First-principles data

Task: estimate the HSE06@PBE result for hexagonal BaS in No. 194 (+1.6% [11̄00] uniaxial strain).
Answer: calculated smallest direct gap 3.344 eV
In the lab, unstrained BaS (NaCl structure, Fm-3m) shows a smallest direct gap of 3.94 eV (2 K, at X).

Q: What does r2SCAN+D3(BJ) give for NaSr2SiI in P4mm (remark: doubtful: the gap is so narrow that the bands may be crossed or inverted)?
A: The calculated smallest direct gap is 0.155 eV.

Q: What does HSE06@PBE give for hexagonal MoSSe in No. 187 (-1.6% [11̄00] uniaxial strain)?
A: The calculated smallest direct gap is 1.440 eV.

Q: What does HSE06 hybrid DFT give for hexagonal GaN (lattice parameters set to AlN values)?
A: The calculated smallest direct gap is 3.881 eV.
Experimentally, unstrained GaN (P63mc) has a band gap of 3.34 eV.

Q: What does PW91 give for cristobalite-type BPO4 in I-4?
A: The calculated smallest direct gap is 7.653 eV.

Q: What does rVV10 give for trigonal ordered WSe₀.₅Te₁.₅ in No. 156 ((0001)-plane biaxial strain: +3.6%)?
A: The calculated smallest direct gap is 0.493 eV.

Q: What does HSE06@PBE give for cubic MoK₂O₄ in No. 227?
A: The calculated smallest direct gap is 6.483 eV.

Q: What does HSE06@PBE give for trigonal Al₃PAs₂ in No. 156?
A: The calculated smallest direct gap is 2.965 eV.

Q: What does PBEsol0 give for trigonal ordered Cd₀.₂₅Zn₀.₇₅S in No. 156?
A: The calculated smallest direct gap is 3.188 eV.
In experiments on Cd0.25Zn0.75S (alloy, P63mc), the band gap is 3.2 eV (film, optical absorption).

Q: What does GW (G0W0 from PBE) give for OsSe2 in Pnnm?
A: The calculated smallest direct gap is 0.569 eV.

Q: What does HSE06@PBE give for wurtzite AlSb ((112̄0)-plane biaxial strain: +1.2%)?
A: The calculated smallest direct gap is 1.457 eV.
As measured, unstrained AlSb (zincblende, F-43m) has a smallest direct gap of 2.22 eV.

Q: What does PBE0@PBE give for monoclinic AlGaO₃ in No. 12 (+6.75% shear, axes [001] and [010])?
A: The calculated smallest direct gap is 6.093 eV.
In the lab, AlGaO3 (alloy, R-3c) shows a band gap of 6.45 eV (film, XPS energy-loss onset).